DFT results

crystal & symmetry & case & method & remark & calculated band-gap energy [eV] & observed \\
\hline
Ba$_{3}$SrN$_{2}$Br$_{2}$ & Pm & - & DFT-PBEsol & - & 1.0 & - \\
RhAl & P63/mmc & - & DFT-PBE & - & 0.0 & - \\
BP & Fm-3m & - & GFN1-xTB (tight binding) & - & 0.0 & BP (zinc blende, F-43m): band gap 2.0 eV \\
zinc-blende AlAs & F-43m & at 1 GPa & GW (G0W0@PBE) & - & 2.0 & AlAs (zincblende, F-43m) at ambient pressure: band gap 2.15 eV (298 K) \\
PbZnSe$_{2}$ & P-4m2 & - & DFT (LDA) & - & 0.2 & - \\
sulvanite-type Cu$_{3}$VSe$_{4}$ & - & - & DFT-HSE06 & - & 1.8 & - \\
Ba2CuO2Cl & R-3m & +1.5% uniaxial strain along [0001] & DFT-HSE06 & - & 4.0 & - \\
MgSnO$_{2}$ & R3m & on the lattice of MgZnO2 & DFT-PBEsol & - & 0.0 & - \\
TaP & I4$_{1}$md & - & MS2 & - & 0.0 & band gap 0 eV (metallic, no gap) \\
ZrTaCN & P3m1 & - & WC & - & 0.0 & - \\
TiSiC$_{2}$ & P-4m2 & -2% biaxial strain in the (110) plane & rSCAN & - & 0.9 & - \\
InAl$_{2}$P$_{2}$Sb & I-4m2 & - & rSCAN & - & 1.3 & - \\
CsAu & Pm-3m & -1.2% uniaxial strain along [001] & DFT-PBE & - & 0.9 & unstrained CsAu (Pm-3m): band gap 2.5 eV \\
In$_{3}$N$_{2}$As & P3m1 & - & DFT (LDA) & - & 0.0 & - \\
B$_{3}$N$_{2}$As & I-4m2 & -1% uniaxial strain along [100] & r²SCAN+rVV10 & - & 0.8 & - \\
calcite CaCO$_{3}$ & R-3c & - & HSE06@PBE & - & 7.2 & - \\
HfSiS$_{4}$ & I4$_{1}$/amd & - & TPSS & - & 1.9 & - \\
K3NaF4 & Pm-3m & - & DFT-PBEsol & doubtful & 5.8 & - \\
Sr$_{2}$ZnN$_{2}$ & I4/mmm & at 10 GPa & HSE06@PBE & - & 1.7 & - \\
zincblende ZnS & - & +2.4% biaxial strain in the (001) plane & r²SCAN+D3(BJ) & - & 2.6 & unstrained ZnS (zinc blende, F-43m): band gap 3.68 eV (direct, bulk) \\
Al2PSb & P-4m2 & at 1 GPa & GW (G0W0@LDA) & - & 1.0 & - \\
PtAg & R-3m & on the lattice of PtCu & AM05 & - & 0.0 & - \\
BN & F-43m & at 6 GPa & HSE06@PBE & - & 5.9 & BN (β, F-43m) at ambient pressure: band gap 6.27 eV (indirect) \\
FeB-type TiSi & - & - & DFT-PBEsol & - & 0.0 & band gap 0 eV (metallic, no gap) \\
rocksalt RbCl & Fm-3m & - & GW (G0W0@PBE) & - & 7.9 & band gap 8.2 eV (NaCl type) \\
Hf2CO & P-3m1 & on the lattice of Hf2CN & DFT-PBEsol & - & 0.0 & - \\
B$_{6}$O & R-3m & - & DFT (LDA) & - & 2.0 & - \\
CaMg2SbAs & P3m1 & 1 + 1 superlattice & r²SCAN+rVV10 & - & 1.3 & - \\
Y$_{2}$InN$_{3}$ & P-3m1 & - & DFT-PBE & - & 1.3 & - \\
ordered In$_{0.5}$Al$_{0.5}$P & P3m1 & - & r²SCAN+rVV10 & - & 1.8 & In0.5Al0.5P (zincblende random alloy, F-43m): smallest direct gap 2.6 eV (film, low-temperature optical absorption) \\
rutile SnO2 & P42/mnm & started as rutile & BLYP & - & 0.4 & band gap 3.6 eV (bulk) \\
RbLuSe$_{2}$ & R-3m & - & HSE06@PBE & - & 2.8 & - \\